Computed values

ordered Ge0.2Si0.8 in #119, at 0.5 GPa by HSE06 hybrid DFT => lattice constant a 3.873 Å, lattice constant c 27.32 Å, density 2.997 g/cm³, mean distance to the nearest neighbour 2.363 Å, shortest distance from Si to its first shell of neighbours 2.356 Å, longest distance from Si to its first shell of neighbours 2.389 Å
CaMgSi in P4/nmm by r2SCAN meta-GGA => volume 23.3 Å³/atom; vs experiment: CaMgSi (Pnma): volume = 22.68 Å³/atom (100 K, diffraction)
FrI2K in #166, +3% (0001) biaxial strain by r2SCAN+rVV10 => calculated smallest direct gap 3.963 eV
Cu3Ge2SiTi3 in #189 by r2SCAN meta-GGA => density 6.650 g/cm³, mean distance to the nearest neighbour 2.476 Å, lattice constant a 6.245 Å, lattice constant c 3.753 Å, mean distance from the Ti site to its 15 nearest neighbours 2.912 Å
I3PbTl in #148 by HISS => calculated smallest direct gap 3.318 eV, hole mass (harmonic mean over directions) 0.500 m_e, shear modulus (Hill average) 3.03 GPa, Young's modulus (Hill average) 8.48 GPa, elastic constant C11 17.19 GPa, elastic constant C12 12.66 GPa; vs experiment: I3PbTl (Cmcm): band gap = 2.25 eV (single crystal)
Mg2S2TeZn in #36 by HSE06 hybrid DFT => volume 24.8 Å³/atom
Pd3Cu in Pm-3m by PBEsol+SOC (remark: without LO-TO splitting) => highest zone-center phonon frequency 237 cm-1
F6GaGeTl in #143 by r2SCAN meta-GGA => lowest optical phonon at the zone centre (negative if imaginary) 21.29 cm⁻¹, mean electronic relative permittivity 2.588, long-wavelength refractive index (mean over directions) 1.609, birefringence (extraordinary less ordinary index) -0.049
ordered Rb0.8Na0.2H in #166 by BLYP (remark: doubtful) => mean electron effective mass 0.52 m_e
C2Mn in #191, in the unit cell of MnB2 by r2SCAN+rVV10 => calculated band gap 0.00 eV
Ag2BaSSiTe3 in #8 by r2SCAN meta-GGA (remark: doubtful) => mean electron effective mass 0.48 m_e
K2TeO4 in I4/mmm by HSE06 hybrid DFT => formation energy -1.37 eV/atom
AgCu2Ni in #10 by EAM (force field) => lowest optical phonon at the zone centre (negative if imaginary) 35.73 cm⁻¹
ZrTaSe2Te2 in P3m1 by LAK (remark: doubtful: it includes the strain energy of another functional's geometry) => formation energy -0.83 eV/atom
AlCuSTe in #24 by r2SCAN meta-GGA => lattice constant a 5.676 Å, lattice constant b 5.689 Å, lattice constant c 11.20 Å, density 4.594 g/cm³, mean distance to the nearest neighbour 2.389 Å
post-perovskite GeMgO3 in #63, -1% (010) biaxial strain by PET-MAD-S 1.6+D3(BJ) (machine-learned potential) => volume 8.9 Å³/atom; vs experiment: unstrained GeMgO3 (C2/c): volume = 10.88 Å³/atom (293 K, diffraction)
Pb2Hg2SeTe3 in R-3m, on the lattice of Pb2Sn2SeTe3 by r2SCAN meta-GGA => mean distance to the nearest neighbour 3.151 Å, mean distance from the Hg site to its 6 nearest neighbours 3.090 Å
Ba2Mg2SeS3 in Pmm2 by DFT (PBEsol) => hole mass (harmonic mean over directions) 0.578 m_e, shear modulus (Hill average) 25.77 GPa, Young's modulus (Hill average) 66.14 GPa, highest zone-centre vibration of the computed cell 342.8 cm⁻¹, energy of mixing from BaMgS2 and BaMgSe2 in the Pmmn structure -10.71 meV/atom, Poisson's ratio (Hill average) 0.283
AgCl6Cs2Tl in #225 by DFT (PBEsol) => volume 28.7 Å³/atom
HfZr3Pb8 in Cm by DFT (PBEsol) => bulk modulus 81 GPa
Al4Se3S3 in Cm, +0.5% uniaxial strain along [001] by evGW0@PBEsol => calculated smallest direct gap 2.686 eV
CoW in #51 by RPA@r2SCAN (remark: doubtful: it includes the strain energy of another functional's geometry) => formation energy 0.15 eV/atom
BrCl5Rb2Ti in #107 by r2SCAN meta-GGA => density 3.052 g/cm³, mean distance to the nearest neighbour 2.641 Å, lattice constant a 7.150 Å, lattice constant c 10.13 Å, mean distance from Br to its nearest neighbour 2.537 Å, mean distance from Cl to its nearest neighbour 2.347 Å
GaIrRuV in #216, at 1.5 GPa by HSE06 hybrid DFT (remark: without LO-TO splitting) => highest zone-center phonon frequency 240 cm-1
Sc2CdSi2 in P4/mbm by WC => volume 18.0 Å³/atom
H2S3SeY2 in #6, uniaxial strain ∥ [010]: -0.75% by vdW-DF3-opt1 => volume 21.2 Å³/atom
AlV3 in #123, -1.6% (100) biaxial strain by r2SCAN meta-GGA => lattice constant c 5.755 Å, density 5.524 g/cm³, mean distance to the nearest neighbour 2.569 Å, shortest distance from Al to its first shell of neighbours 2.674 Å, longest distance from Al to its first shell of neighbours 3.113 Å, strain normal to the (100) plane 1.492 %
As2B5N2P in #8 by PET-OMat-S (machine-learned potential) (remark: without LO-TO splitting) => highest zone-center phonon frequency 886 cm-1
InN4Sc2Y in #99 by DFT (PBEsol) => bulk modulus 182 GPa
I5LiSn2 in #5, uniaxial strain ∥ [100]: +2% by AM05 => calculated smallest direct gap 1.409 eV
ScZrSnN in P-6m2, on the lattice of ScTiSnN by DFT (PBEsol) => resistivity from phonons at 300 K (in the basal plane) 11.68 μΩ cm, resistivity from phonons at 300 K (along c) 92.90 μΩ cm, electron-phonon coupling constant λ 0.246, electrons' mean free path at 300 K 12.13 nm
ordered Mg0.25Hg0.75O in #115 by DFT (PBEsol) => volume 16.0 Å³/atom